Calculated properties

r²SCAN run on FeAs4 (No. 20) (remark: without LO-TO splitting) finished: top zone-centre optical mode = 315 cm⁻¹
r²SCAN run on BaSrSi (No. 62), temperature: 600 K finished: force from third-order IFCs as % of that from second-order IFCs at classical thermal displacements = 28, percentage contribution of four-phonon processes to the scattering of heat-carrying phonons = 13, wave-like tunneling share of κL in percent = 24
r2SCAN+U run on RbV(HPO3)2 (No. 36), temperature: 300 K finished: phononic part of the thermal conductivity = 2.2 W/(m·K), monoisotopic lattice thermal conductivity = 2.2 W/(m·K), lattice thermal conductivity of a polycrystal with 100 nm grains = 1.9 W/(m·K), phononic thermal diffusivity = 1.2 mm²/s, CV = 1.91 MJ/(m³ K), mode-heat-capacity-weighted average anharmonic linewidth as a percentage of frequency = 3.9
HSE run on La2(SeO4)3 (No. 167) finished: ion-clamped dielectric constant = 2.33, refr. index = 1.52, optical anisotropy Δn = 0.018, optical reflectivity at photon energies below Eg = 0.043, optical polarizability = 27.4 Å³ per formula unit
r²SCAN run on Ca2OTe (P4/nmm), at 600 K finished: single-grain lattice thermal conductivity κl (a axis, 100 nm grain) = 2.4 W/(m·K), b-axis lattice thermal conductivity of a single 100 nm grain = 2.4 W/(m·K), single-grain lattice thermal conductivity κl (c axis, 100 nm grain) = 1.5 W/(m·K)
r2SCAN+rVV10 run on SrAu2S2 (No. 141) finished: mean vibrational wavenumber of the Sr sublattice = 101 cm⁻¹, mean vibrational wavenumber of the Au sublattice = 71 cm⁻¹, mean vibrational wavenumber of the S sublattice = 261 cm⁻¹
HSE06 with spin–orbit coupling run on BaCa6V4O17 (No. 166), n-type conduction (remark: The electrons are so heavy that they may hop rather than move in bands, which the calculation assumes) finished: S (300 K, doping 1e+18 cm⁻³) = -817 uV/K, S (300 K, doping 1e+19 cm⁻³) = -618 uV/K, S (300 K, doping 1e+20 cm⁻³) = -419 uV/K, S (300 K, doping 1e+21 cm⁻³) = -217 uV/K
r²SCAN run on KNd2CuS4 (No. 63) finished: cell volume per atom = 25 A^3/atom [experiment: volume = 24.27 Å³/atom (diffraction)]
r2SCAN+rVV10 run on Ba2SiSe4 (No. 11) finished: mean Ba on-site force constant = 59 N/m, mean Si on-site force constant = 254 N/m, mean Se on-site force constant = 106 N/m
r²SCAN run on Li2Ag3PuO6 (No. 12), temperature: 300 K finished: single-grain lattice thermal conductivity κl (a axis, 100 nm grain) = 2.3 W/(m·K), b-axis lattice thermal conductivity of a single 100 nm grain = 2.1 W/(m·K), single-grain lattice thermal conductivity κl (c axis, 100 nm grain) = 6.5 W/(m·K)
HSE06 with spin–orbit coupling run on HfCoAs (No. 62) finished: undoped a-axis Seebeck coefficient at room temperature = 17 uV/K, undoped a-axis Seebeck coefficient at 600 K = 24 uV/K, undoped a-axis Seebeck coefficient at 900 K = 12 uV/K, undoped b-axis Seebeck coefficient at room temperature = -35 uV/K, undoped b-axis Seebeck coefficient at 600 K = -46 uV/K, undoped b-axis Seebeck coefficient at 900 K = -48 uV/K
HSE06 with spin–orbit coupling run on BaAl(BO3)F2 (No. 176), p-type transport (remark: The holes are so heavy that they may hop rather than move in bands, which the calculation assumes) finished: maximum power factor divided by relaxation time at room temperature = 22 ×10¹⁰ W/(m K² s), maximum power factor divided by relaxation time at 600 K = 25 ×10¹⁰ W/(m K² s), maximum power factor divided by relaxation time at 900 K = 24 ×10¹⁰ W/(m K² s)